DFT results

When cubic MnNiAs in F-43m is calculated with r²SCAN + spin-orbit coupling, the magnetization due to electron spin is 1.06 T.

We ran r²SCAN + spin-orbit coupling on cubic RbEuIrH6 in F-43m and found that its magnetization due to electron spin is 0.67 T.

We ran r²SCAN + spin-orbit coupling on hexagonal VMnB4 in P6/mmm and found that its magnetization due to electron spin is 0.56 T.

We ran r²SCAN + spin-orbit coupling on cubic ScFe5 in F-43m and found that its magnetization due to electron spin is 1.68 T.

We ran r²SCAN + spin-orbit coupling on YNi4Au in F-43m and found that its magnetization due to electron spin is 0.19 T.

When B2 iron rhodium is calculated with r²SCAN + spin-orbit coupling, the magnetization due to electron spin is 1.95 T. When it is measured, the saturation moment per atom is 1.85 μB (CsCl-type, polycrystal, 52.0 at.% Rh; high-temperature ferromagnetic phase, extrapolated to 0 K, magnetization).

When cubic TiMnFeSb in F-43m is calculated with r²SCAN + spin-orbit coupling, the magnetization due to electron spin is 0.82 T.

We ran r²SCAN + spin-orbit coupling on cubic NiCr2Te4 in Fd-3m and found that its magnetization due to electron spin is 0.35 T.

We ran r²SCAN + spin-orbit coupling on Ti2Co3Ni3 in Pmmm and found that its magnetization due to electron spin is 0.34 T.

We ran r²SCAN + spin-orbit coupling on Sc2MnAl in P4/mmm and found that its magnetization due to electron spin is 0.45 T.

We ran r²SCAN + spin-orbit coupling on V4MnNi15 in P4/mmm and found that its magnetization due to electron spin is 0.40 T.

We ran r²SCAN + spin-orbit coupling on cubic Rb2MnVF6 in Fm-3m and found that its magnetization due to electron spin is 0.16 T.

When AgNi2S4 in Fd-3m is calculated with r²SCAN + spin-orbit coupling, the magnetization due to electron spin is 0.10 T.

When orthorhombic LaCo2Ni3 in Cmmm is calculated with r²SCAN + spin-orbit coupling, the magnetization due to electron spin is 0.59 T.

When cubic Fe2MnAl in F-43m is calculated with r²SCAN + spin-orbit coupling, the magnetization due to electron spin is 1.87 T. In experiments on Fe2MnAl (Fm-3m), the saturation moment per atom is 0.3425 μB (2 K, spontaneous magnetization).

We ran r²SCAN + spin-orbit coupling on YVFe4 in F-43m and found that its magnetization due to electron spin is 0.80 T.

When Ni2FeAl in Fm-3m is calculated with r²SCAN + spin-orbit coupling, the magnetization due to electron spin is 0.96 T.

We ran r²SCAN + spin-orbit coupling on cubic Fe5Co3 in Im-3m and found that its magnetization due to electron spin is 2.44 T.

We ran r²SCAN + spin-orbit coupling on L12 FePd3 in Pm-3m and found that its magnetization due to electron spin is 0.90 T. In the lab, it shows a saturation moment per atom of 1.09 μB (experimental moment per formula unit).

When Zr2Fe3Ni4 in C2/m is calculated with r²SCAN + spin-orbit coupling, the magnetization due to electron spin is 0.76 T.

We ran r²SCAN + spin-orbit coupling on cubic NbMnFe4 in F-43m and found that its magnetization due to electron spin is 1.77 T.

We ran r²SCAN + spin-orbit coupling on orthorhombic (NH4)2TiF5 in Pnma and found that its magnetization due to electron spin is 0.09 T.

We ran r²SCAN + spin-orbit coupling on cubic VOs in Pm-3m and found that its magnetization due to electron spin is 0.31 T.

When cubic TiMn2Fe in F-43m is calculated with r²SCAN + spin-orbit coupling, the magnetization due to electron spin is 0.44 T.

When TaMoCo4 in F-43m is calculated with r²SCAN + spin-orbit coupling, the magnetization due to electron spin is 1.17 T.

We ran r²SCAN + spin-orbit coupling on cubic MnCoPtGa in F-43m and found that its magnetization due to electron spin is 1.11 T.

When monoclinic Ti3VS4 in P2/m is calculated with r²SCAN + spin-orbit coupling, the magnetization due to electron spin is 0.08 T.

When tetragonal FeNi12Ga3 in P4/mmm is calculated with r²SCAN + spin-orbit coupling, the magnetization due to electron spin is 0.54 T.

We ran r²SCAN + spin-orbit coupling on cubic CuMn4GaSe8 in F-43m and found that its magnetization due to electron spin is 0.62 T.

We ran r²SCAN + spin-orbit coupling on tetragonal NbMn2Ni9 in P4/mmm and found that its magnetization due to electron spin is 0.95 T.

When cubic Ti2MnFe in Fm-3m is calculated with r²SCAN + spin-orbit coupling, the magnetization due to electron spin is 0.37 T.

When orthorhombic Mn4Fe2P3 in Amm2 is calculated with r²SCAN + spin-orbit coupling, the magnetization due to electron spin is 1.22 T.